First-principles data

TiSiTa2C4 (space group P2/m); r²SCAN+D3(BJ)+SOC; cell volume per atom 10 Å^3/atom
Mo$_{2}$N (space group R$\bar{3}$m), pressure: 8 GPa; LDA; cell volume per atom 11 Å^3/atom; vs expt.: Mo2N (I41/amd) at ambient pressure: volume 11.76 Å³/atom (diffraction)
ordered Mg$_{0.5}$Zn$_{0.5}$S (space group P3m1), pressure: 4 GPa; PET-OMat-S (machine-learned potential); cell volume per atom 20 Å^3/atom
PbNb2O6 (space group C2/m); MACE-MPA-0 (machine-learned potential); cell volume per atom 16 Å^3/atom; vs expt.: PbNb2O6 (R3m): volume 13.62 Å³/atom (diffraction)
RuPt$_{5}$ (space group C2/m); LDA; cell volume per atom 14 Å^3/atom
TaNb$_{2}$Pt$_{3}$ (space group P4/mmm); r2SCAN; cell volume per atom 16 Å^3/atom
Ga$_{4}$AlP$_{4}$As (space group Imm2); r²SCAN+SOC; cell volume per atom 21 Å^3/atom
In$_{4}$NSb$_{3}$ (space group R3m); r2SCAN; cell volume per atom 30 Å^3/atom
RbNa2H3 (space group Immm), +1.5% uniaxial strain along [001]; PET-MAD-S 1.6 (machine-learned potential); cell volume per atom 18 Å^3/atom
wurtzite BP, (0001) biaxial strain, ε = -2%; PET-OMAD-S (machine-learned potential); cell volume per atom 11 Å^3/atom; vs expt.: unstrained BP (F-43m): volume 11.68 Å³/atom (diffraction)
In3Al2Sb2As3 (space group R3m); PBEsol; cell volume per atom 28 Å^3/atom
In$_{4}$N$_{2}$PAs (space group Pm); PET-OMAD-S (machine-learned potential); cell volume per atom 21 Å^3/atom